First-principles data

Sr2MnO4 (I4/mmm), +0.8% biaxial strain in the (001) plane by PBE (remark: doubtful) => electron effective mass m* 0.38 mₑ
LuScCl6 (R3) by HSE06 => computed band gap 5.49 eV
GaAlNAs (P3m1, #156) by PET-OMAD-S (machine-learned potential) => mean atomic volume 16.5 Å3/atom
SnGe (I212121), -0.8% biaxial strain in the (001) plane by PBEsol => near-Fermi-level density of states (DOS, window half-width ≈ 0.2 eV) 0.059 states/eV per atom, elastic strain energy 1.077 meV atom⁻¹, half-trace of the in-plane stress tensor (compression negative) -0.689 GPa
InCu3O2 (R-3m, #166) by LDA (VWN) => near-Fermi-level density of states (DOS, window half-width ≈ 0.2 eV) 0.071 states/eV per atom
Sr2SeSO6 (Pm, #6) by HSE06@PBE => computed band gap 5.21 eV
In4AlN2As3 (R3m) by r²SCAN+D3(BJ) => mean atomic volume 21.5 Å3/atom
Hf2Ru5N7 (C2/m, #12) by PBE => mean atomic volume 10.3 Å3/atom
HfZrO4 (Pc), at 1.5 GPa by r²SCAN => electron effective mass m* 1.59 mₑ
AlIn3As4 (Cm, #8) by r²SCAN => density 5.167 g/cm3, average distance from each atom to its closest neighbor 2.550 Å, lattice parameter along the a axis 15.71 Å, unit cell dimension b 4.231 Å, lattice parameter c 7.324 Å, angle β between the conventional lattice vectors a and c 117.7 °
KSnS2 (R-3m, #166) by PBEsol => near-Fermi-level density of states (DOS, window half-width ≈ 0.2 eV) 0.749 states/eV per atom, mean Fermi velocity ⟨vF⟩ 2.532 10⁵ m/s
bcc Fe, at 2 GPa by PBE => net magnetic moment μ 2.22 μ_B/atom; vs measured: Fe (bcc, Im-3m) at ambient pressure: saturation moment per atom = 2.2 μB (0 K)
AlBN2 (P3m1, #156) by PBEsol+D3(BJ) => reciprocal of the direction-averaged inverse hole effective mass 0.847 mₑ
Lu4Mn3O10 (I4/mmm, #139) by PBE+U => lattice parameter along the a axis 3.854 Å, lattice parameter c 27.30 Å
WMo2 (Fmmm, #69), +2% biaxial strain in the (100) plane by EAM (force field) => mean atomic volume 16.2 Å3/atom
Cu2InAlO4 (P2/m) by revPBE (remark: doubtful: it includes the strain energy of another functional's geometry) => heat of formation -1.36 eV per atom
Ba2SrWO6 (R-3, #148) by PBEsol => computed minimum vertical band gap 3.032 eV
Bi2Te2Se, free-standing 2D crystal, -0.8% biaxial strain in its plane by SCAN => electron effective mass m* 0.10 mₑ
TmHg (Pm-3m, #221) by PET-OMat-S (machine-learned potential) => heat of formation -0.48 eV per atom
TaWC2 (Imma, #74) by PBE => density 14.86 g/cm3, average distance from each atom to its closest neighbor 2.208 Å, lattice parameter along the a axis 6.269 Å, unit cell dimension b 8.859 Å, lattice parameter c 6.258 Å
NaLaHf2O6 (P4/mmm, #123) by LAK => computed band gap 4.35 eV
TiO2 (P6222, #180), -2% biaxial strain in the (10-10) plane by PET-OMat-S (machine-learned potential) => mean atomic volume 19.9 Å3/atom; vs measured: unstrained TiO2 (P42/mnm): volume = 10.41 Å³/atom (diffraction)
MgCr2O4 (I41/amd, #141) by revPBE => net magnetic moment μ 0.00 μ_B/atom
monoclinic In2Ge2O7, +0.5% uniaxial strain along [001] by PBE+D3(BJ) => computed minimum vertical band gap 1.691 eV; vs measured: unstrained In2Ge2O7 (C2/m): band gap = 4.43 eV
Mn6SnGeC2 (P4/mmm, #123) by PBE => heat of formation -0.08 eV per atom
K4Cl3Br (R-3m) by PET-MAD-S 1.6 (machine-learned potential) => VRH shear modulus G 10.94 GPa, Hill Young's modulus EH 27.27 GPa, elastic stiffness c11 31.76 GPa, elastic stiffness c12 8.86 GPa, elastic stiffness c13 13.00 GPa, elastic stiffness c33 27.64 GPa
GeSiO4 (P1, #1), P1 order with 50% unlike pairs by PBEsol+D3(BJ) (remark: doubtful: it includes the strain energy of another functional's geometry) => energy relative to the C2 ordering with 75% unlike pairs -4.908 meV atom⁻¹
NbMo3N4 (P2/m) by rSCAN => near-Fermi-level density of states (DOS, window half-width ≈ 0.2 eV) 0.471 states/eV per atom
Ge2SSe (Amm2, #38) by rev-vdW-DF2 => electron effective mass m* 0.25 mₑ
Ge3In2O6 (I4/mmm, #139) by PBEsol (remark: without LO-TO splitting) => maximum zone-center phonon frequency (no LO-TO splitting) 741 1/cm
LiCaAlF6 (P-31c), +1.5% biaxial strain in the (0001) plane, other dimensions held by HSE06@PBE => computed minimum vertical band gap 10.02 eV; vs measured: unstrained LiCaAlF6 (P-31c): band gap = 12.65 eV (single crystal, synchrotron VUV reflection and luminescence excitation spectra)
YSc2N3 (I4/mmm, #139), -0.75% biaxial strain in the (110) plane by CHGNet 0.3.0 (machine-learned potential) => elastic strain energy 1.386 meV atom⁻¹, half-trace of the in-plane stress tensor (compression negative) -2.181 GPa